Simulation summary

With r²SCAN+SOC, we obtain for vacancy-ordered double perovskite Cl6Cs2Sn a bulk modulus of 12 GPa. With GFN1-xTB (tight binding), we obtain for Al2AsP [R3m, No. 160] a bulk modulus of 69 GPa. With GFN1-xTB (tight binding), we obtain for B3FeN4 [P-6m2, No. 187] a bulk modulus of 125 GPa. With PET-OMAD-S (machine-learned potential), we obtain for the Be-Sc compound Be5Sc [P6/mmm, No. 191] a bulk modulus of 102 GPa. Calculations on B1 CHf with PET-OMat-S (machine-learned potential) yield a bulk modulus of 233 GPa. In the lab, CHf (Fm-3m) shows a bulk modulus of 242 GPa (B1 NaCl, 298 K). With MACE-MPA-0 (machine-learned potential), we obtain for As2In3P [P3m1, No. 156] a bulk modulus of 58 GPa. With PET-OMAD-S+D3(BJ) (machine-learned potential), we obtain for GeN2Zn [R-3m, No. 166] a bulk modulus of 218 GPa. With DFT (PBE), we obtain for InO4P [Cmmm, No. 65] a bulk modulus of 194 GPa. Experimentally, InO4P (Cmcm) has a bulk modulus of 97 GPa (powder, synchrotron XRD in a diamond anvil cell). Calculations on the scandium yttrium nitride Sc6YN7 [R-3m, No. 166] with PET-OMAD-S (machine-learned potential) yield a bulk modulus of 195 GPa. Calculations on IrCo3GeSi3 [R3] with SevenNet-l3i5 (machine-learned potential) yield a bulk modulus of 162 GPa. With PET-MAD-S 1.6 (machine-learned potential), we obtain for TaNb6C7 [R-3m] a bulk modulus of 225 GPa. Calculations on rock-salt SnSe [Fm-3m] with DFT (r2SCAN) yield a bulk modulus of 54 GPa. In the lab, SnSe (Pnma) shows a bulk modulus of 31 GPa (isothermal). Calculations on CGe4Si4Sn [R3m, No. 160] with PET-OMAD-S (machine-learned potential) yield a bulk modulus of 78 GPa. Calculations on S2Se2SnTi [P3m1, No. 156] with MACE-MPA-0+D3(BJ) (machine-learned potential) yield a bulk modulus of 33 GPa. With MACE-MPA-0 (machine-learned potential), we obtain for BeMn2S2Se [P3m1, No. 156] (remark: not the ground state) a bulk modulus of 37 GPa. Calculations on the magnesium cadmium telluride Mg3Cd5Te8 [Pm, No. 6] with PET-MAD-S 1.6+D3(BJ) (machine-learned potential) yield a bulk modulus of 39 GPa. Calculations on Ge with PET-OMAD-S (machine-learned potential) yield a bulk modulus of 64 GPa. Experiment gives it a bulk modulus of 77.2 GPa (diamond, 298 K). Calculations on Ag3NbS4 [P-43m] with DFT (PBEsol) yield a bulk modulus of 30 GPa. Calculations on ZrPbGeSiO8 [P2] with MACE-MPA-0 (machine-learned potential) yield a bulk modulus of 175 GPa. Calculations on the gold scandium telluride AuScTe2 [R3m, No. 160] with DFT (PBE) yield a bulk modulus of 11 GPa. With DFT (r2SCAN), we obtain for cubic Cu2Se [Fm-3m] a bulk modulus of 93 GPa. With DFT (PBE), we obtain for rock-salt CNb [Fm-3m, No. 225] a bulk modulus of 301 GPa. Experimentally, it has a bulk modulus of 311 GPa (NaCl type). With SevenNet-0 (machine-learned potential), we obtain for the hafnium vanadium oxide HfVO4 [R-3m, No. 166] a bulk modulus of 256 GPa. With MACE-MPA-0+D3(BJ) (machine-learned potential), we obtain for the barium lead hafnium oxide BaPbHf2O6 [Pmm2, No. 25] a bulk modulus of 161 GPa. With PET-OMat-S (machine-learned potential), we obtain for the strontium ytterbium magnesium antimonide SrYbMg4Sb4 [P2/m, No. 10] a bulk modulus of 42 GPa. With DFT (PBEsol), we obtain for rock-salt ScAs [Fm-3m] a bulk modulus of 94 GPa. With PBE+D3(BJ), we obtain for the ruthenium selenide RuSe2 [Pa-3, No. 205] a bulk modulus of 154 GPa. With PET-OMAD-S (machine-learned potential), we obtain for As3In4P [I-42m, No. 121] a bulk modulus of 55 GPa. With MACE-MPA-0+D3(BJ) (machine-learned potential), we obtain for the magnesium cadmium zinc oxide MgCdZn3O5 [R3m, No. 160] a bulk modulus of 119 GPa. With SevenNet-l3i5 (machine-learned potential), we obtain for the Al-In-Bi compound AlIn3Bi4 [P-43m, No. 215] a bulk modulus of 33 GPa. Calculations on Mg4GeSiO8 [C2/m] with MACE-MPA-0 (machine-learned potential) yield a bulk modulus of 146 GPa. With SevenNet-0 (machine-learned potential), we obtain for Li2TaNbSe6 [R3] a bulk modulus of 34 GPa.